Simulation summary

Task: estimate the HSE06 hybrid DFT result for Sc5Co4Ni (space group P4/mmm, tetragonal) (+1.6% uniaxial strain along [100]).
Answer: calculated electronic band gap 0.00 eV

Task: estimate the r2SCAN+D3(BJ) result for Ga2AlB2P5 (space group Cm).
Answer: calculated electronic band gap 0.76 eV

Q: What does HSEsol give for CaZr2TeO8 (space group Cmmm, orthorhombic) (-1.5% biaxial strain in the (001) plane)?
A: The calculated electronic band gap is 4.34 eV.

Task: estimate the HSE06 hybrid DFT result for RuRh2Al4 (space group Cmmm).
Answer: calculated electronic band gap 0.00 eV

Task: estimate the rev-vdW-DF2 result for Si2N2O (space group Cmc21) (-1.5% uniaxial strain along [001]).
Answer: calculated electronic band gap 5.03 eV

Task: estimate the PBE0 result for MgCN2 (space group R-3m, rhombohedral) (+2% biaxial strain in the (11-20) plane).
Answer: calculated electronic band gap 5.58 eV

Task: estimate the DFT (PBEsol) result for CoIrPt4 (space group C2/m, monoclinic).
Answer: calculated electronic band gap 0.00 eV

Q: What does HSE06 hybrid DFT give for CaMg2Sb2O8 (space group P-3, trigonal)?
A: The calculated electronic band gap is 4.15 eV.

Task: estimate the HSE06 hybrid DFT result for CaCu2SiS4 (space group I-42m, tetragonal) (+1.6% uniaxial strain along [100], other dimensions held).
Answer: calculated electronic band gap 3.03 eV

Task: estimate the HISS result for Ca10CuAg (space group I4/mmm, tetragonal) (-2.4% biaxial strain in the (110) plane).
Answer: calculated electronic band gap 0.00 eV

Task: estimate the HSE06 hybrid DFT result for In3Ga3NPSb4 (space group Pmm2, orthorhombic).
Answer: calculated electronic band gap 0.00 eV

Q: What does HSE06 hybrid DFT give for LaSeF (space group R-3m)?
A: The calculated electronic band gap is 3.05 eV.
In the lab, LaSeF (P4/nmm) shows a band gap of 2.2 eV.

Task: estimate the HSE03 result for CaNiAsN (space group P4/nmm, tetragonal).
Answer: calculated electronic band gap 0.00 eV

Task: estimate the r2SCAN+D3(BJ) result for 4H-SnS2 (space group P63mc) (at 3 GPa).
Answer: calculated electronic band gap 1.28 eV
Measurements on SnS2 (4-layer polytype, P63mc) at ambient pressure find a band gap of 2.22 eV (optical absorption).

Q: What does HISS give for TiCoAl5 (space group P4/mmm, tetragonal)?
A: The calculated electronic band gap is 0.00 eV.

Task: estimate the DFT (PBEsol) result for LuCuO2 (space group P63/mmc) (-0.5% biaxial strain in the (10-10) plane).
Answer: calculated electronic band gap 2.48 eV

Task: estimate the MS2 result for TaPt2 (space group I4/mmm).
Answer: calculated electronic band gap 0.00 eV

Task: estimate the TPSS result for 4H-Ag (space group P63/mmc, hexagonal) (+2% biaxial strain in the (0001) plane, other dimensions held).
Answer: calculated electronic band gap 0.00 eV
As measured, unstrained Ag (Fm-3m) has a band gap of 0 eV (a metal, no gap).

Task: estimate the r2SCAN+D3(BJ)-ATM result for MgZn4O5 (space group I-4).
Answer: calculated electronic band gap 1.70 eV
As measured, Mg0.2Zn0.8O (wurtzite, P63mc) has a band gap of 3.58 eV (film, 300 K, UV-Vis transmittance and reflectance).

Q: What does HISS give for Nb4Ti3Mo2 (space group P-3m1, trigonal)?
A: The calculated electronic band gap is 0.00 eV.

Task: estimate the TASK result for BeO (space group I4/m, tetragonal) (+4.5% biaxial strain in the (001) plane).
Answer: calculated electronic band gap 8.44 eV
When unstrained BeO (wurtzite, P63mc) is measured, the band gap is 10.6 eV.

Task: estimate the DFT-LDA result for TaNb3C2As2 (space group P3m1) (on the lattice of TaNb3C2P2).
Answer: calculated electronic band gap 0.00 eV

Q: What does revM11 give for Sn4O2F2IBr (space group Cmm2, orthorhombic)?
A: The calculated electronic band gap is 7.03 eV.

Task: estimate the r2SCAN-L result for K2NaBi (space group P63/mmc, hexagonal) (-3% biaxial strain in the (0001) plane).
Answer: calculated electronic band gap 0.22 eV